Computed values

r²SCAN gives Fe<sub>2</sub>Ni<sub>5</sub> in C2/c, No. 15 a μ_Fe of 3.08 μB.
r2SCAN+U predicts that CoO<sub>6</sub>Ra<sub>2</sub>Re in Fm-3m, No. 225 has a μ_Co of 2.61 μB and a μ_Re of -0.40 μB.
r²SCAN gives In<sub>3</sub>PuS<sub>6</sub> in P2<sub>1</sub>/m, No. 11 a μ_Pu of 4.71 μB.
r²SCAN predicts that Al<sub>6</sub>CaFe<sub>6</sub> in Immm, No. 71 has a μ_Ca of -0.12 μB.
r²SCAN predicts that Co<sub>9</sub>Hf<sub>2</sub>Y in R-3m, No. 166 has a μ_Y of -0.21 μB and a μ_Hf of -0.35 μB.
r²SCAN predicts that CuF<sub>6</sub>HgSr in C2, No. 5 has a μ_Cu of 0.77 μB.
r2SCAN+rVV10 predicts that EuAu<sub>3</sub>(CN)<sub>6</sub>·3H<sub>2</sub>O in P6<sub>3</sub>/mcm, No. 193 has a μ_Eu of 6.14 μB.
r²SCAN gives Ca<sub>2</sub>Ge<sub>4</sub>MnPt<sub>3</sub> in P-4m2, No. 115 a μ_Mn of 3.72 μB.
r²SCAN gives La<sub>3</sub>MgSc in C2/m, No. 12 a μ_Sc of 0.25 μB.
r²SCAN predicts that Bi<sub>4</sub>FePd<sub>15</sub> in P4/mmm, No. 123 has a μ_Fe of 3.59 μB.
r²SCAN predicts that Cr<sub>4</sub>PuS<sub>8</sub> in R-3m, No. 166 has a μ_Pu of 4.37 μB.
r²SCAN predicts that filled skutterudite As<sub>12</sub>Fe<sub>4</sub>Sr has a μ_As of 0.00 μB.
r²SCAN predicts that K3U2TiS6 in C2/m has a μ_U of 2.35 μB and a μ_Ti of 1.26 μB.
r²SCAN gives In<sub>3</sub>Ni<sub>12</sub>V in P4/mmm, No. 123 a μ_V of -0.08 μB.
r²SCAN gives AlFe<sub>2</sub> in Immm, No. 71 a μ_Fe of 2.63 μB and a μ_Al of -0.10 μB.
r2SCAN+U gives CeNa2RbF6 in R3, no. 146 a μ_Ce of 0.94 μB.
r²SCAN predicts that GdO<sub>24</sub>Y<sub>15</sub> in C2, No. 5 has a μ_Gd of 6.85 μB.
r²SCAN predicts that Ti3NbIn in Cmcm has a μ_Nb of -0.11 μB.
r2SCAN+U predicts that O<sub>10</sub>P<sub>2</sub>SrV<sub>2</sub> in Fdd2, No. 43 has a μ_V of 0.75 μB. In the lab, O10P2SrV2 (Fdd2) shows an ordered moment of 0.9 μB (powder, for V, 1.8 K, saturation magnetization per V).
r²SCAN gives Cu<sub>6</sub>FePd<sub>12</sub> in R-3, No. 148 a μ_Fe of 3.59 μB.
r²SCAN gives NbNi<sub>14</sub>W in P4/mmm, No. 123 a μ_Nb of -0.07 μB and a μ_W of -0.06 μB.
r2SCAN+U predicts that O<sub>12</sub>V<sub>3</sub>W<sub>2</sub> in Pbcn, No. 60 has a μ_W of 0.34 μB.
r²SCAN predicts that IrSc<sub>3</sub>Zr in C2/m, No. 12 has a μ_Zr of -0.05 μB.
r²SCAN gives AlTi<sub>2</sub>Zn<sub>2</sub> in Cmmm, No. 65 a μ_Ti of 0.68 μB.